Calculated properties

We ran GGA-PBEsol on NaCl-type sodium bromide (at 4 GPa) and found that its second-order elastic constant C44 is 9.94 GPa, its ν (Hill average) is 0.311, its speed of sound (longitudinal, polycrystalline) is 4.085 km s⁻¹, its shear sound speed (polycrystalline) is 2.140 km s⁻¹ and its elastic-constant Debye temperature TD is 251.8 K. As measured, NaBr (Fm-3m) at ambient pressure has a Poisson's ratio of 0.27 (single crystal, 300 K, isotropic average of handbook single-crystal elastic constants) and a Debye temperature of 225 K (from elastic constants at 4.2 K). As measured, NaBr (rock salt, Fm-3m) at ambient pressure has a longitudinal speed of sound of 3.355 km/s (295 K, Hill average of single-crystal elastic constants, ultrasonic pulse) and a transverse speed of sound of 1.912 km/s (300 K, Hill average of single-crystal elastic constants, ultrasonic pulse). As measured, NaBr (rock-salt, Fm-3m) at ambient pressure has a C44 of 9.7 GPa (single crystal, 293 K).